Simulation summary

compound & space group & system & measured & functional & remark & result \\
\hline
NaAsSe2 & Cc & - & NaAsSe2 (Pc): volume 25.47 Å³/atom (100 K, diffraction) & r²SCAN+rVV10 & - & volume 26 Å³ per atom \\
Cu$_2$O doped to 10^15 cm⁻³ with magnesium, grown at 1100 °C in 10^−2 bar of hydrogen with the anion chemical potential a fraction 1 of the way from the anion-poor to the anion-rich limit, and subsequently annealed at 775 °C & - & - & - & VASP (PBEsol) & hydrogen from H2 or its compound with the anion, whichever gives it the lower chemical potential; in holes, at the solubility limit & log10 of the doping limit per cm³ 20.81 \\
10 µm thick 2H-C with a doping concentration of 5×10¹⁵ cm⁻³ & - & - & - & VASP (mBJ) & - & breakdown voltage 2450 V; field at which electrons ionise 10⁴ times per cm 6.21 MV/cm; holes' ionisation threshold 7.21 eV \\
LiCu2I3 & Imm2 & gap: HSE06, wavelength: 589, thickness: 500 & - & PBE with spin-orbit coupling, by independent particles and with the shift to HSE06's gap, at long wavelengths & - & long-wave refractive index by independent particles with spin-orbit coupling 2.15; long-wave birefringence by independent particles with spin-orbit coupling 0.023 \\
orthorhombic Cu$_4$La$_3$Rh$_4$ & Immm, No. 71 & - & - & DFT (r2SCAN) & - & volume 19 Å³ per atom \\
Heusler AlAu$_2$Cu & - & - & - & DFT (r2SCAN) & - & volume 15 Å³ per atom \\
SiC: 4H-SiC with 1 Al and 3 C added, and 3 Si removed, structure 951ac2 & - & - & - & our DFT code (PBEsol) & - & energy from the start 0.05 eV \\
TiGeSb & Pnma & compare: structure & TiGeSb (P4/nmm): volume 18.76 Å³/atom (295 K, diffraction) & DFT (LDA) & - & volume in LDA 18.00 Å³ per atom; formation energy in LDA -0.479 eV per atom \\
rhombohedral AlCaGeH & R-3m, No. 166 & - & - & r²SCAN+rVV10 & - & density 3.22 g/cm³; energy above competing phases 20 meV/atom; cohesive energy 3.63 eV/atom \\
W2MoReC4 & P3m1 & - & - & DFT (r2SCAN) & - & magnetic moment 0.0 μB per atom \\
1×10¹³ cm⁻³ Cd-doped InP with +0.6% lattice strain & - & - & - & effective-mass theory with HSE06 parameters and dopant level & the next with an even envelope & splitting to the next level 29.0 meV \\
cubic AuBaGaSr & F-43m, No. 216 & - & - & r²SCAN+rVV10 & - & formation energy -0.5 eV per atom \\
AuBe5-type Ni$_5$Zr & - & - & - & DFT (r2SCAN) & - & density 8.70 g/cm³; energy above competing phases 0 meV/atom; cohesive energy 5.13 eV/atom; states at Fermi level 0.68 per eV per atom \\
KCl3 & Pa-3 & - & - & G₀W₀@r²SCAN & - & theoretical excess of the least direct gap over the band gap by G0W0, before the exciton 0.02 eV \\
ErNiBC & P4/nmm & - & - & DFT (r2SCAN) & 4f levels left out & theoretical band gap 0.0 eV \\
Hf3Ti2Sn3 & P63/mcm & (10-10) surface & - & RPBE & - & adsorption energy of Cl by RPBE -1.91 eV; adsorption energy of OH by RPBE -1.66 eV; adsorption energy of Cl less that of OH by RPBE -0.25 eV \\
hexagonal CHf$_2$Hg & P6$_3$/mmc, No. 194 & - & - & r²SCAN+rVV10 & - & magnetic moment 0.0 μB per atom \\
tetragonal C$_5$Ta$_4$Zr & I4/m, No. 87 & hydrogen interstitial (H$_{i}$) & - & DFT (r2SCAN) & - & binding energy of one added H atom -1.79 eV; volume that one added H atom takes up 3.9 Å³; change of the cell's net moment with one H atom added 0.00 μB \\
cubic cesium hexachlorogermanate (Cs$_2$GeCl$_6$) & Fm-3m, No. 225 & (111) slab & - & r²SCAN+rVV10 & - & semilocal ionisation energy 6.81 eV; semilocal electron affinity 4.34 eV \\
KLiO & Cmce & - & - & optB86b-vdW & - & volume 15 Å³ per atom \\
RbIn3Br4 & P-1 & (10-1) surface & - & r²SCAN+rVV10 & perhaps lowered by a distortion & surface energy 0.2 J/m² \\
Si: the Si(001) surface with 1 Al, 2 O and 1 H added, structure d858fd & - & - & - & our DFT code (PBEsol) & - & energy from the start -0.76 eV \\
V2Si2O9 & Cm & - & - & DD-r²SCANH & - & theoretical band gap 7.5 eV \\
MoS2: monolayer MoS2 with 2 C and 1 O added, and 2 S removed, structure 44f22a & - & - & - & DFT (r2SCAN) & - & energy from the start -0.72 eV \\